First-principles data

Measurements on PbCl4 (C2/c) at ambient pressure find a volume of 30.40 Å³/atom (150 K, diffraction). According to r2SCAN+D3(BJ), PbCl4 in C2/c (at 4.5 GPa) has a volume of 24.2 Å³/atom.
According to PET-OMat-S (machine-learned potential), tetragonal SnAlAgS4 in I-4 (+0.8% (001) biaxial strain) has a volume of 25.0 Å³/atom.
According to rev-vdW-DF2, tetragonal Al4Ni3Fe in P4/mmm (-1.2% (100) biaxial strain) has a volume of 11.7 Å³/atom.
At the vdW-DF-cx level, trigonal ordered GeS0.5Se0.5Te in P3m1 shows a volume of 24.7 Å³/atom.
At the PBEsol level, triclinic Ga2MgTeSe3 in P1 shows a volume of 26.6 Å³/atom.
According to PBEsol, orthorhombic InAg in Amm2 has a volume of 21.4 Å³/atom.
According to HSE06, cubic Mg3PBr3 in Pm-3m has a volume of 22.7 Å³/atom.
According to SG4, rhombohedral SnPb3S4 in R-3m (8 GPa) has a volume of 22.4 Å³/atom.
At the PBEsol level, Sn2Ge7CSi2 in P1 shows a volume of 21.7 Å³/atom.
As measured, unstrained LaTaO4 (Cmc21) has a volume of 13.70 Å³/atom (diffraction). At the r2SCAN level, LaTaO4 in Cmc21 (-1% uniaxial strain along [010]) shows a volume of 13.6 Å³/atom.
According to HSE06, monoclinic ZnMgCd4Se5Te in Cm (-1% (001) biaxial strain) has a volume of 28.3 Å³/atom.
Experiment gives HfO2 (P21/c) a volume of 11.53 Å³/atom (diffraction). According to MS-B86bl, OII-HfO2 has a volume of 9.9 Å³/atom.
When WO3 (P6/mmm) is measured, the volume is 14.99 Å³/atom (diffraction). According to r2SCAN+SOC, h-WO3 in P6/mmm has a volume of 14.9 Å³/atom.
According to AM05, Hf4GaPC2 in P-6m2 has a volume of 15.3 Å³/atom.
At the r2SCAN level, orthorhombic MoW2Ta3 in Cmm2 shows a volume of 16.8 Å³/atom.
According to PBEsol, monoclinic ordered GaP0.6As0.4 in Cm (3 GPa) has a volume of 20.3 Å³/atom.